First-principles data

| formula | symmetry | system | theory | remark | magnetic moment per atom [Bohr magnetons per atom] | experiment |
|---|---|---|---|---|---|---|
| VFeCoRh | No. 47 | - | DFT (r2SCAN) | doubtful | 0.70 | - |
| Ba2MnTeO6 | P4/mmm | - | DFT-PBEsol | - | 0.36 | - |
| VSe | No. 194 | - | hybrid DFT (HSE06) | not the ground state | 1.50 | - |
| GdMn2Si2 | No. 139 | +1.6% biaxial strain in the (001) plane | optPBE-vdW | - | 2.10 | unstrained GdMn2Si2 (tetragonal ThCr2Si2-type, I4/mmm): saturation moment per atom 0.9 μB (5 K, vibrating sample magnetometry) |
| CePd2Al3In5 | No. 8 | - | DFT-PBEsol | - | 0.09 | - |
| Co4N | No. 221 | - | DFT-PBEsol | - | 1.23 | - |
| VO2 | No. 225 | on the lattice of WO2 | rSCAN | - | 0.33 | - |
| Mn2Mo2Cr3Ru | No. 47 | at 9 GPa | DFT-PBEsol | - | 0.31 | - |
| UGa3 | P4/mmm | - | TM | not the ground state | 0.00 | - |
| PuPt2Si2 | No. 129 | - | DFT-PBEsol | not the ground state | 1.06 | - |
| MnFe2Pd2Ni7 | No. 25 | -3% biaxial strain in the (001) plane | rMS-RPBEl | - | 1.27 | - |
| CsUF6 | R-3 | - | DFT (r2SCAN) | - | 0.12 | - |
| AgCu4CoSn2 | No. 25 | -1% biaxial strain in the (010) plane | DFT-PBEsol | doubtful | 0.07 | - |
| BaNaNiF6 | No. 5 | on the lattice of BaCuNiF6 | DFT-PBEsol | - | 0.11 | - |
| BaSrCrSnO6 | No. 216 | - | LAK | - | 0.20 | - |
| Fe4PtPdNi2 | No. 65 | at 2.5 GPa | DFT (LDA) | - | 1.55 | - |
| InMnGaCl6 | P312 | spins alternating (0001) planes | DFT-PBEsol | - | 0.00 | - |
| Co6Pd2SiGe3 | No. 156 | - | DFT-PBEsol | - | 0.14 | - |
| VMn2Si | No. 123 | +3% biaxial strain in the (001) plane, other dimensions held | WC | - | 0.23 | - |
| MnCo2Al2Ga2 | No. 42 | - | DFT-PBEsol | - | 0.22 | - |
| Sc2Co3In | No. 194 | - | hybrid DFT (HSE06) | - | 0.66 | - |
| layered LiCrO2 | No. 166 | -0.8% uniaxial strain along [0001] | DFT-PBEsol | not the ground state | 0.75 | - |
| Ag2FeCuP2O8 | No. 81 | on the lattice of Ag2FeCuAs2O8 | DFT-PBEsol | - | 0.36 | - |
| Fe2Co7Pt3 | No. 8 | - | hybrid DFT (HSE06) | - | 1.77 | - |